Calculated properties

r2SCAN run on β-magnesium silver antimonide, (100) plane strained biaxially by +1.5% finished: volume per atom = 22.6 Å^3/atom [experiment: unstrained MgAgSb (I-4c2): volume = 22.27 Å³/atom (diffraction)]
HSE06 run on hexagonal InPd in P63/mmc finished: volume per atom = 20.3 Å^3/atom
r2SCAN run on rhombohedral Ti2CoAl3 in R-3m, pressure: 2 GPa finished: volume per atom = 14.4 Å^3/atom
HISS run on TiRuO3 in R-3 finished: volume per atom = 10.3 Å^3/atom
PBEsol run on monoclinic thallium hafnium bromide in C2/m finished: volume per atom = 31.5 Å^3/atom
HSE12 run on α-diplatinum silicide finished: volume per atom = 15.3 Å^3/atom [experiment: volume = 15.49 Å³/atom (diffraction)]
r2SCAN+D4 run on monoclinic La2Bi2O4SeS in Pm finished: volume per atom = 20.6 Å^3/atom
r2SCAN run on orthorhombic Ta3Nb5Pt2 in Amm2 finished: volume per atom = 17.4 Å^3/atom
PET-OMAD-S (machine-learned potential) run on WC-type niobium(III) nitride, pressure: 5 GPa finished: volume per atom = 10.5 Å^3/atom [experiment: NbN (P-6m2) at ambient pressure: volume = 10.44 Å³/atom (diffraction)]
GAM run on monoclinic In3GaN2As2 in Cm, (010) plane strained biaxially by -0.5% finished: volume per atom = 21.3 Å^3/atom
PBEsol run on tetragonal Al4NPAs2 in P-42m, (001) plane strained biaxially by +2% finished: volume per atom = 18.7 Å^3/atom
r2SCAN run on Ga3Al2P5 in R3m finished: volume per atom = 20.4 Å^3/atom
PET-MAD-S 1.6 (machine-learned potential) run on tetragonal AgHg2InSe4 in I-42m finished: volume per atom = 28.9 Å^3/atom
PBEsol run on orthorhombic Zn5S2Se3 in Imm2 finished: volume per atom = 21.0 Å^3/atom
r2SCAN+rVV10 run on rhombohedral Be2Zn3S2Se3 in R3m finished: volume per atom = 19.1 Å^3/atom
HSE06 run on YCoIn2 in Cmcm finished: volume per atom = 20.4 Å^3/atom